Calculated properties

1. ordered Mg0.25Zn0.75O (space group No. 9), neutral zinc vacancy defect (Vac_Zn) (site 2 of 3), 32-atom simulation cell: DFT-r2SCAN calculated largest spacing between adjacent energy levels near the Fermi level 1.686 eV, calculated energy gap between occupied and unoccupied states 0.000 eV [measured: Mg0.25Zn0.75O (alloy, wurtzite, P63mc): band gap 3.8 eV (film, 300 K, optical absorption)]
2. Ni8CoFe (space group No. 83): DFT-r2SCAN E_f -0.03 eV/atom